Calculated properties

Crystal  Symmetry  observed  Functional  Result
YAuGe  P63mc  Debye temperature 289 K (calorimetric, T^3 term of the low-temperature specific heat)  MS2  vL 4.24 km/s; shear wave velocity 2.35 km/s; θ_Debye 284 K
CsCl-type thallium bromide  Pm-3m  formation enthalpy -173 kJ/mol (CsCl type)  r2SCAN, corrected for spin-orbit coupling  ΔEf -0.88 eV per atom
theta-iron carbide  -  formation enthalpy 25.1 kJ/mol (298 K)  rev-vdW-DF2  ΔEf 0.01 eV per atom
rock-salt strontium selenide  -  a = 6.246 Å (rock salt)  rev-vdW-DF2  lattice parameter along the a axis 6.244 Å